Computed values

crystal & symmetry & system & functional & volume per atom [Å³/atom] & experimental value \\
\hline
Mo3ReS4Se4 & P3m1 & - & PBE+D3(BJ) & 18 & - \\
TiSi2O6 & C222 & at 4 GPa & MACE-MPA-0 (machine-learned potential) & 15 & - \\
Mg$_{2}$ZnO$_{3}$ & P3m1 & +1.6% isotropic strain within the (0001) plane & DFT (LDA) & 12 & - \\
Pd$_{2}$GeIn & C222 & - & SevenNet-l3i5 (machine-learned potential) & 18 & - \\
Ta$_{2}$VN$_{3}$ & P$\bar{6}$ & - & DFT-PBEsol & 11 & - \\
rock-salt TiN & Fm-3m & +1% biaxial strain in the (001) plane & GFN1-xTB (tight binding) & 9 & unstrained TiN (Fm-3m): volume 9.49 Å³/atom (diffraction) \\
rock-salt ScAs & Fm$\bar{3}$m & - & DFT-PBEsol & 20 & volume 20.39 Å³/atom (diffraction) \\
Nd$_{2}$Fe$_{4}$Al$_{3}$C$_{3}$ & Cmcm & - & DFT-PBE & 14 & - \\
rhombohedral Sb & R-3m & -2% biaxial strain in the (0001) plane & DFT-PBE & 31 & unstrained Sb (R-3m): volume 30.20 Å³/atom (diffraction) \\
HfNb$_{2}$N$_{3}$ & P$\bar{3}$m1 & - & PET-MAD-S 1.6 (machine-learned potential) & 11 & - \\
ScCu$_{2}$GaO$_{4}$ & C2/m & - & MACE-MPA-0 (machine-learned potential) & 12 & - \\
HfZrTi2N4 & Pmmm & +0.8% biaxial strain in the (010) plane & DFT-PBE & 11 & - \\